IrRh3(111) (Pm-3m) (4.4 Å thick layer) was studied in DFT (PBEsol), where its surface energy σ equals 2.47 J m-2. Within DFT-LDA, O4SnV(110) (I41md) (4.6 Å thick layer) (remark: doubtful) is found to have an E_vac − EF of 5.90 eV. Within sX-LDA, Cd2Mg2S3Se(010) (Cm) (10.3 Å thick layer) is found to have an IP of 6.70 eV. Within HSE06 hybrid DFT, a S atom occupying a Te lattice site (STe) (site 1 of 2) in SnTe2 (tin ditelluride) (P63mc) (1-in-16 replacement) is found to have a density of states within about 0.4 eV of the Fermi energy of 0.323 states/eV per atom. Within MACE-MPA-0 (machine-learned potential), a neutral Ba vacancy (3-fold site) in Ba2Mg2Sb2O (P63/mmc) (42-atom cell, from the pure elements) is found to have a formation energy E_f of 3.24 eV. Al3Nb2Rh (P63/mmc) was studied in HSE12s, where its density of states within about 0.4 eV of the Fermi energy equals 0.502 states/eV per atom. A Fe atom occupying a Cd lattice site (FeCd) in chalcopyrite cadmium tin arsenide (I-42d) (1-in-8 replacement) was studied in r2SCAN meta-GGA, where its unit cell dimension a equals 6.119 Å, its length of lattice vector c equals 11.94 Å, its average distance from the impurity site to the 4 nearest atoms equals 2.476 Å and its per-atom volume change ΔV/V0 equals -1.585 %. The neutral Sr vacancy (VSr) (8-fold site) in IrO6Sr3 (P21/c) (40-site supercell) was studied in r2SCAN meta-GGA (remark: not the ground state), where its net spin magnetization integrated over the cell equals 10 μ_B and its maximum local spin moment equals 1.295 μ_B. Within r2SCAN meta-GGA, a Pb atom occupying a Bi lattice site (PbBi) (site 1 of 2) in Bi5Ca8S (I-4) (1-in-10 replacement) is found to have a ΔE_sub of 1.21 eV. A P atom occupying a Se lattice site (PSe) (site 3 of 5) in Ga7InSe5Te3 (P3m1) (1-in-15 replacement) was studied in r2SCAN+D3(BJ), where its unit cell dimension a equals 3.913 Å, its length of lattice vector c equals 32.67 Å, its average distance from the impurity site to the 3 nearest atoms equals 2.349 Å and its per-atom volume change ΔV/V0 equals -1.119 %. Within DFT (PBEsol), SrBiO2Cl (P21/m) is found to have a V/N of 21.4 Å^3/atom. Within mBEEF, the neutral Mg vacancy (VMg) (8-fold site) in AgMg4Y5 (P4/mmm) (40-site supercell) is found to have a density of states within about 0.4 eV of the Fermi energy of 0.931 states/eV per atom. Within HSE06 hybrid DFT, Mo3S5Se (P3m1) is found to have a calculated widest gap in the density of states around EF of 1.026 eV and a calculated HOMO-LUMO gap of 1.026 eV. A B atom occupying a Ge lattice site (BGe) in orthorhombic copper germanate (1-in-8 replacement) was studied in DFT-LDA (remark: not the ground state; doubtful: it includes the strain energy of another functional's geometry), where its ΔE_sub equals -0.90 eV. Within DFT (PBEsol), CuIr8(110) (I4/mmm) (5.7 Å thick layer) is found to have a density of states within about 0.2 eV of the Fermi energy of 1.191 states/eV per atom. Cd2S3Se3Zn4 (Cm) was studied in HSE06 hybrid DFT, where its threshold energy for strong absorption (10 per micrometer) equals 3.701 eV, its reflectance (589 nm) equals 18.83 %, its RI at 589 nm equals 2.533, its Im(ñ) at 589 nm equals 0.003, its RI at 193 nm equals 2.989 and its Im(ñ) at 193 nm equals 1.709. Within HISS, RbSb2 (C2/m) is found to have a calculated direct band gap of 1.431 eV. Cu2O4SiZn (C2/m) was studied in HSE06 hybrid DFT, where its ΔHf equals -1.54 eV atom⁻¹. The (10-10) surface of Ru3Ir (P63/mmc) (9.3 Å film) was studied in DFT (PBEsol), where its calculated VBM–CBM gap equals 0.00 eV. Within WC, TiS (P63/mmc) is found to have a density of states within about 0.4 eV of the Fermi energy of 0.628 states/eV per atom. Sb substituting for Si in alpha-quartz SiO2 (P3221) (11.1% Sb) was studied in DFT (PBEsol), where its net spin magnetization integrated over the cell equals 1 μ_B and its maximum local spin moment equals 0.215 μ_B. Within SevenNet-l3i5 (machine-learned potential), AuCoS2(11-20) (P63/mmc) (5.0 Å thick layer) is found to have a surface energy σ of 0.50 J m-2. AgNbO7Se2 (Cmcm) was studied in DD-RSH-CAM, where its calculated widest gap in the density of states around EF equals 4.163 eV and its calculated HOMO-LUMO gap equals 4.163 eV. Measurements on it find a band gap of 3.12 eV (powder, 295 K, diffuse reflectance). B2CaPt6(10-11) (P6/mmm) (10.8 Å thick layer) was studied in r2SCAN meta-GGA, where its mean distance to the closest neighbouring atom equals 2.221 Å, its extent of the slab's atomic coordinates along the surface normal equals 9.024 Å and its shortest interatomic contact equals 2.085 Å. The (100) surface of Ir2Zn2B (P4/mbm) (11.3 Å film) was studied in r2SCAN+SOC, where its calculated VBM–CBM gap equals 0.00 eV. MoTa4V(101) (P4/mmm) (12.1 Å thick layer) was studied in r2SCAN meta-GGA, where its mean distance to the closest neighbouring atom equals 2.680 Å, its extent of the slab's atomic coordinates along the surface normal equals 10.88 Å and its shortest interatomic contact equals 2.577 Å. The (101) surface of Sr2PdIn2Sn4 (I4/mmm) (11.4 Å film) was studied in vdW-DF-C09, where its density of states within about 0.2 eV of the Fermi energy equals 0.502 states/eV per atom. A two-dimensional crystal of GaCl3 (gallium trichloride) was studied in r2SCAN meta-GGA (remark: doubtful: two programs disagree under PBEsol), where its calculated VBM–CBM gap equals 4.54 eV. The (100) surface of CaMnSb2 (P4/nmm) (10.7 Å film) was studied in DFT (PBEsol) (remark: not the ground state), where its magnetic moment per atom equals 0.66 Bohr magnetons per atom. A Bi atom occupying a Sb lattice site (BiSb) (site 2 of 2) in In4Sb3Se (I-42m) (1-in-12 replacement) was studied in r2SCAN meta-GGA, where its density of states within about 0.4 eV of the Fermi energy equals 0.287 states/eV per atom. A film with its surfaces parallel to the (101) planes of OSc2 (≈12-Å-thick layer) was studied in r2SCAN meta-GGA, where its density of states within about 0.2 eV of the Fermi energy equals 0.824 states/eV per atom. ClO3Tl (R3m) was studied in r2SCAN meta-GGA, where its unit cell dimension a equals 6.036 Å, its length of lattice vector c equals 8.030 Å, its density ρ equals 5.659 g/cm3, its mean distance to the closest neighbouring atom equals 1.793 Å and its shortest interatomic contact equals 1.496 Å. When it is measured, a = 6.092, c = 8.093 Å (R3m) and the density is 5.5 g/cm³ (trigonal).